Computed values

At the DFT (LDA) level, Ca2Co2CSi [#12] shows a density of electronic states g(E) within roughly 0.4 eV on either side of the Fermi level of 0.421 states/eV per atom. According to rVV10, Nb3SeTe8 [#12] has a density of electronic states g(E) within roughly 0.4 eV on either side of the Fermi level of 0.725 states/eV per atom. At the WC level, the yttrium tantalum oxide Y5Ta2O12 [#12] (remark: doubtful: a missing or small moment may come from starting with too little spin, or none) shows a density of electronic states g(E) within roughly 0.4 eV on either side of the Fermi level of 0.069 states/eV per atom. According to r²SCAN+D3(BJ), the niobium titanium tin sulfide Nb2TiSnS8 [#2] (ε_[001] = -1.5%, uniaxial) has a density of electronic states g(E) within roughly 0.4 eV on either side of the Fermi level of 0.425 states/eV per atom, a strain energy per atom of 1.869 meV/atom and a uniaxial stress (tension positive) of -1.905 GPa. At the rMS-RPBEl level, TaNb2Si3C6 [#156] shows a density of electronic states g(E) within roughly 0.4 eV on either side of the Fermi level of 0.307 states/eV per atom. At the DFT-PBEsol level, intermetallic La4Ir4NiPd [#12] shows a density of electronic states g(E) within roughly 0.4 eV on either side of the Fermi level of 0.633 states/eV per atom, an isotropic shear modulus μ (Hill approximation) of 26.89 GPa, a VRH Young's modulus of 75.34 GPa, a highest zone-center phonon frequency of the computed cell of 254.6 cm-1, a mixing enthalpy with respect to Immm La2Ir2Ni and Immm La2Ir2Pd of -1.246 meV/atom and a Poisson's ratio from the Hill-averaged bulk and shear moduli of 0.401. According to DFT-r2SCAN, ordered Hf0.5Zr1.5Ge0.5Si0.5 [#5] has a density of electronic states g(E) within roughly 0.4 eV on either side of the Fermi level of 0.497 states/eV per atom, a highest zone-center phonon frequency of the computed cell of 325.3 cm-1 and a mixing enthalpy with respect to I422 Hf4GeSi and I422 Zr4GeSi of 2.333 meV/atom. At the DFT (LDA) level, intermetallic BeRu3Ti4 [#229] shows a density of electronic states g(E) within roughly 0.4 eV on either side of the Fermi level of 0.393 states/eV per atom. According to r²SCAN+rVV10, TaVIr2O8 [Immm] (+1% biaxial strain in the (001) plane) has a density of electronic states g(E) within roughly 0.4 eV on either side of the Fermi level of 0.309 states/eV per atom, a near-E_F spin polarization of 29.53 % and a largest atomic spin magnetic moment of 1.126 Bohr magnetons. At the optPBE-vdW level, MgLa2TlN [P4/mmm] shows a density of electronic states g(E) within roughly 0.4 eV on either side of the Fermi level of 0.474 states/eV per atom. According to sX-LDA, intermetallic TaAl2 [#123] has a density of electronic states g(E) within roughly 0.4 eV on either side of the Fermi level of 0.547 states/eV per atom. According to DFT-HSE06, intermetallic Ti2ZnAl3 [#194] has a density of electronic states g(E) within roughly 0.4 eV on either side of the Fermi level of 0.446 states/eV per atom, an isotropic shear modulus μ (Hill approximation) of 94.21 GPa, a VRH Young's modulus of 224.0 GPa, a C11 of 251.8 GPa, a C12 of 45.82 GPa and a C13 of 57.41 GPa. At the r²SCAN+SOC level, intermetallic Ir6Zn3Al2Ga [#71] (+2.4% shear, axes [001] and [010]) shows a density of electronic states g(E) within roughly 0.4 eV on either side of the Fermi level of 0.310 states/eV per atom. According to DFT-r2SCAN, the yttrium scandium nitride Y5ScN4 [#12] has a density of electronic states g(E) within roughly 0.4 eV on either side of the Fermi level of 0.366 states/eV per atom, a highest zone-center phonon frequency of the computed cell of 512.9 cm-1 and a mixing enthalpy with respect to P-3m1 Sc3N2 and P-3m1 Y3N2 of 42.12 meV/atom. According to DFT-r2SCAN, ordered SrZn0.5Cd1.5GeSi [#5] has a density of electronic states g(E) within roughly 0.4 eV on either side of the Fermi level of 0.231 states/eV per atom and a highest zone-center phonon frequency of the computed cell of 336.4 cm-1. At the r²SCAN+D4 level, Al2GaB6 [R-3m] shows a density of electronic states g(E) within roughly 0.4 eV on either side of the Fermi level of 0.119 states/eV per atom and a mixing enthalpy with respect to P6/mmm AlB2 and P6/mmm GaB2 of 16.84 meV/atom. At the DFT (LDA) level, AlB2-type manganese diboride [#191] shows a density of electronic states g(E) within roughly 0.4 eV on either side of the Fermi level of 0.326 states/eV per atom and a largest atomic spin magnetic moment of 2.181 Bohr magnetons. Measurements on MnB2 (P6/mmm) find an ordered moment of 2.6 μB (powder, for Mn, neutron diffraction). At the DFT-PBEsol level, ordered Ta0.25Nb0.75Pt [#42] shows a density of electronic states g(E) within roughly 0.4 eV on either side of the Fermi level of 0.790 states/eV per atom, an isotropic shear modulus μ (Hill approximation) of 120.3 GPa, a VRH Young's modulus of 312.4 GPa, a highest zone-center phonon frequency of the computed cell of 242.4 cm-1, a mixing enthalpy with respect to Pmma NbPt and Pmma TaPt of -2.416 meV/atom and a Poisson's ratio from the Hill-averaged bulk and shear moduli of 0.298. According to DFT-r2SCAN, the titanium tantalum niobium germanide TiTaNb2Ge2 [#99] has a density of electronic states g(E) within roughly 0.4 eV on either side of the Fermi level of 0.462 states/eV per atom. According to rVV10, Ta3NbSe8 [R-3m] has a density of electronic states g(E) within roughly 0.4 eV on either side of the Fermi level of 0.535 states/eV per atom, an isotropic shear modulus μ (Hill approximation) of 19.68 GPa, a VRH Young's modulus of 50.73 GPa, a C11 of 113.8 GPa, a C12 of 21.82 GPa and a C13 of 14.63 GPa. At the DFT-r2SCAN level, intermetallic MnFe [#59] shows a density of electronic states g(E) within roughly 0.4 eV on either side of the Fermi level of 1.170 states/eV per atom. At the DFT-PBEsol level, the scandium indium bismuth oxide Sc3InBi2O4 [#38] shows a density of electronic states g(E) within roughly 0.4 eV on either side of the Fermi level of 0.155 states/eV per atom, an isotropic shear modulus μ (Hill approximation) of 27.69 GPa, a VRH Young's modulus of 73.33 GPa, a highest zone-center phonon frequency of the computed cell of 666.9 cm-1, a Poisson's ratio from the Hill-averaged bulk and shear moduli of 0.324 and a longitudinal wave speed c_L in a polycrystal of 3.912 km s⁻¹. According to DFT-HSE06, intermetallic WPd3 [#69] has a density of electronic states g(E) within roughly 0.4 eV on either side of the Fermi level of 0.476 states/eV per atom and a highest zone-center phonon frequency of the computed cell of 255.1 cm-1. According to LAK, ordered YAs0.25Sb0.75 [#65] has a density of electronic states g(E) within roughly 0.4 eV on either side of the Fermi level of 0.121 states/eV per atom.